First-principles data

Formula & Space group & System & experimental value & Functional & Remark & Result \\
\hline
Sr₃Sc₂O₆ & I4/mmm, No. 139 & - & - & r²SCAN & - & a 4.057 Å; cell parameter along the c axis 20.07 Å; density 4.513 g cm⁻³; mean distance to the closest neighbouring atom 2.137 Å \\
Si₅C & P6̄m2, No. 187 & - & - & r²SCAN & - & a 3.576 Å; cell parameter along the c axis 18.09 Å; density 2.527 g cm⁻³; mean distance to the closest neighbouring atom 2.130 Å \\
InAl₃As₂Sb₂ & R3m, No. 160 & (0001) biaxial strain, ε = +1.5% & - & HSE & - & a 4.330 Å; cell parameter along the c axis 41.51 Å; density 4.354 g cm⁻³; mean distance to the closest neighbouring atom 2.591 Å; distance from arsenic to the closest atom in its first coordination shell 2.456 Å; d_max from As to its first coordination shell 2.657 Å \\
BaSrCrTaO₆ & F4̄3m, No. 216 & P = 2 GPa & - & HSE & not the ground state & a 7.934 Å; density 7.365 g cm⁻³; mean distance to the closest neighbouring atom 2.144 Å; distance from oxygen to the closest atom in its first coordination shell 1.978 Å; d_max from O to its first coordination shell 1.989 Å; volume change -1.079 % \\
NiCuAl & Cmcm, No. 63 & (010) biaxial strain, ε = +1.2% & - & r²SCAN & - & a 3.103 Å; lattice parameter b 11.72 Å; cell parameter along the c axis 3.906 Å; density 6.976 g cm⁻³; mean distance to the closest neighbouring atom 2.475 Å; distance from nickel to the closest atom in its first coordination shell 2.467 Å \\
AgGaSe₂ & P3m1, No. 156 & - & AgGaSe2 (chalcopyrite, I-42d): density = 5.84 g/cm³ (X-ray) & HSE & - & a 3.771 Å; cell parameter along the c axis 7.143 Å; density 6.334 g cm⁻³; mean distance to the closest neighbouring atom 2.579 Å; average distance between Ga and its 6 nearest neighbours 2.607 Å \\
V4Pd & Fmmm & - & - & GGA-PBEsol & - & a 3.062 Å; lattice parameter b 4.244 Å; cell parameter along the c axis 20.43 Å; density 7.761 g cm⁻³; mean distance to the closest neighbouring atom 2.511 Å \\
CuHg2GaS4 & I-4 & - & - & r²SCAN & - & a 5.663 Å; cell parameter along the c axis 10.97 Å; density 6.258 g cm⁻³; mean distance to the closest neighbouring atom 2.363 Å \\
chalcopyrite AgInSe₂ & - & (110) biaxial strain, ε = +1.5% & unstrained AgInSe2 (chalcopyrite, I-42d): a = 6.095, c = 11.69 Å (298 K), density = 5.81 g/cm³ (X-ray) & HSE & - & a 6.172 Å; cell parameter along the c axis 12.07 Å; density 5.501 g cm⁻³; mean distance to the closest neighbouring atom 2.630 Å; distance from silver to the closest atom in its first coordination shell 2.685 Å; d_max from Ag to its first coordination shell 2.698 Å \\
Hf₃S₂Se₂Te₂ & P3m1, No. 156 & (0001) biaxial strain, ε = -1.5% & - & r2SCAN+D3(BJ) & - & a 3.718 Å; cell parameter along the c axis 19.12 Å; density 7.346 g cm⁻³; mean distance to the closest neighbouring atom 2.647 Å; distance from sulfur to the closest atom in its first coordination shell 2.522 Å; d_max from S to its first coordination shell 2.550 Å \\
Ga2AlP2As & I-4m2 & - & - & r²SCAN & - & a 3.913 Å; cell parameter along the c axis 16.55 Å; density 3.974 g cm⁻³; mean distance to the closest neighbouring atom 2.385 Å; distance from arsenic to the closest atom in its first coordination shell 2.431 Å; d_max from As to its first coordination shell 2.431 Å \\
HfZr₂Ag & Cmmm, No. 65 & - & - & r²SCAN & - & a 4.505 Å; lattice parameter b 4.507 Å; cell parameter along the c axis 8.433 Å; density 9.094 g cm⁻³; mean distance to the closest neighbouring atom 3.061 Å; average distance between Hf and its 12 nearest neighbours 3.152 Å \\
B2 ScRh & - & - & a = 3.204 Å (CsCl type) & GGA-PBEsol & - & a 3.187 Å; density 7.583 g cm⁻³; mean distance to the closest neighbouring atom 2.760 Å; average distance between Rh and its 8 nearest neighbours 2.760 Å \\
cubic Hf₃N₄ & - & - & a = 6.701 Å (diffraction), density = 13.06 g/cm³ (cubic (c-Hf3N4)) & HSE & - & a 6.695 Å; density 13.09 g cm⁻³; mean distance to the closest neighbouring atom 2.198 Å; distance from hafnium to the closest atom in its first coordination shell 2.198 Å; d_max from Hf to its first coordination shell 2.447 Å \\
Ag2ScGaSSe3 & P1 & - & - & r²SCAN & - & a 5.930 Å; lattice parameter b 5.933 Å; cell parameter along the c axis 7.116 Å; density 4.915 g cm⁻³; mean distance to the closest neighbouring atom 2.418 Å; distance from silver to the closest atom in its first coordination shell 2.517 Å \\
CsRbSbF₅ & Amm2, No. 38 & (100) biaxial strain, ε = +0.8% & - & r²SCAN & - & a 6.920 Å; lattice parameter b 6.609 Å; cell parameter along the c axis 14.27 Å; density 4.428 g cm⁻³; mean distance to the closest neighbouring atom 2.275 Å; distance from rubidium to the closest atom in its first coordination shell 2.794 Å \\
In₃GaSe₂S₂ & Cm, No. 8 & P = 6 GPa & - & r2SCAN+D3(BJ) & - & a 11.43 Å; lattice parameter b 3.864 Å; cell parameter along the c axis 8.182 Å; density 6.269 g cm⁻³; mean distance to the closest neighbouring atom 2.498 Å; distance from selenium to the closest atom in its first coordination shell 2.437 Å \\
SrTiPt₂Al & I4̄m2, No. 119 & - & - & r²SCAN & - & a 4.200 Å; cell parameter along the c axis 11.47 Å; density 9.072 g cm⁻³; mean distance to the closest neighbouring atom 2.713 Å \\
wurtzite CdSe & P63mc & -1.5% uniaxial strain along [11-20] & unstrained CdSe (P63mc): density = 5.74 g/cm³ (300 K); unstrained CdSe (hexagonal, P63mc): a = 4.3, c = 7.02 Å (single crystal) & r²SCAN & - & a 4.348 Å; cell parameter along the c axis 7.102 Å; density 5.530 g cm⁻³; mean distance to the closest neighbouring atom 2.650 Å; distance from selenium to the closest atom in its first coordination shell 2.650 Å; d_max from Se to its first coordination shell 2.658 Å \\
TiIrAl₂ & Cmmm, No. 65 & - & - & r²SCAN & - & a 4.119 Å; lattice parameter b 4.116 Å; cell parameter along the c axis 7.011 Å; density 8.215 g cm⁻³; mean distance to the closest neighbouring atom 2.641 Å; average distance between Ir and its 8 nearest neighbours 2.576 Å \\
GeAsSe & Pnna, No. 52 & uniaxial strain ε = +1.5% along [010] & GeAsSe (Pnna): a = 5.062, b = 10.117, c = 11.687 Å (diffraction, on the paper's own axes); unstrained GeAsSe (Pnna): density = 5.03 g/cm³ (X-ray density, X-ray diffraction) & r2SCAN+D3(BJ) & - & a 5.042 Å; lattice parameter b 10.34 Å; cell parameter along the c axis 11.90 Å; density 4.853 g cm⁻³; mean distance to the closest neighbouring atom 2.395 Å; distance from arsenic to the closest atom in its first coordination shell 2.461 Å \\
CdHgZn2S4 & R3m & -1.5% uniaxial strain along [11-20] & - & HSE & - & a 3.999 Å; cell parameter along the c axis 39.65 Å; density 5.247 g cm⁻³; mean distance to the closest neighbouring atom 2.411 Å; distance from mercury to the closest atom in its first coordination shell 2.513 Å; d_max from Hg to its first coordination shell 2.523 Å \\
InNiSb & F4̄3m, No. 216 & - & - & r²SCAN & - & a 6.218 Å; density 8.157 g cm⁻³; mean distance to the closest neighbouring atom 2.693 Å; average distance between Sb and its 4 nearest neighbours 2.693 Å \\
Cd₂Zn₃S₂Te₃ & R3m, No. 160 & - & - & HSE & - & a 4.265 Å; cell parameter along the c axis 52.50 Å; density 5.228 g cm⁻³; mean distance to the closest neighbouring atom 2.561 Å; distance from zinc to the closest atom in its first coordination shell 2.339 Å; d_max from Zn to its first coordination shell 2.646 Å \\